DFT results

We ran DFT-LDA on Rb$_{2}$KCu$_{3}$Sb$_{2}$ (R$\bar{3}$m) and found that its median energy of optical excitations is 2.877 eV.

When ScNiBi$_{2}$ (P4/nmm) (under 1.5 GPa) is calculated with PET-OMat-S (machine-learned potential), the volume is 22 A^3/atom.

When Mn$_{2}$Pd$_{3}$Ag$_{4}$Au$_{2}$ (C2/m) (AFM, alternating (001) planes) is calculated with SCAN+rVV10, the net magnetization is 0.0 μB/atom.

We ran GGA-PBEsol on FeIr2Al3 (P4/mmm) and found that its C$_{33}$ is 398.1 GPa, its C$_{44}$ is 143.9 GPa, its largest atomic spin magnetic moment is 0.141 μ_B, its Poisson's ratio (Hill) is 0.253, its longitudinal wave velocity of the polycrystalline aggregate is 6.043 km/s and its polycrystalline transverse sound velocity is 3.476 km/s.

We ran HSE on CoSeS (Pmn2$_{1}$) (ferromagnetic order) and found that its net magnetization is 0.3 μB/atom.

When Rb2SnH5F (I4mm) is calculated with DFT-LDA, the conduction-band effective mass is 0.49 m_0.

We ran GGA-PBEsol on wurtzite-derived Mg$_{2}$PN$_{3}$ (-0.75% axial strain in the [001] direction) and found that its volume is 11 A^3/atom. In experiments on unstrained Mg2PN3 (Cmc21), the volume is 10.87 Å³/atom (diffraction).

When Ca$_{2}$NiO$_{3}$F (P4/nmm) is calculated with r²SCAN, the polycrystalline transverse sound velocity is 3.624 km/s and the Θ$_{D}$ (elastic) is 530.0 K.

We ran HLE17 on Zr5N4 (R-3m) (at 5 GPa) and found that its density of electronic states g(E) within roughly 0.2 eV on either side of the Fermi level is 0.498 states/eV per atom.

We ran GGA-PBEsol on In$_{5}$GaP$_{4}$Sb$_{2}$ (Pmm2) (+0.8% biaxial strain parallel to (010)) and found that its volume is 28 A^3/atom.

When KHCO$_{3}$ (P$\bar{1}$) is calculated with MACE-MPA-0 (machine-learned potential), the ΔE$_{f}$ is -1.7 eV atom⁻¹.

When CrFe$_{2}$Ru (I4/mmm) is calculated with GGA-PBEsol (remark: doubtful), the ΔE$_{f}$ is 0.1 eV atom⁻¹.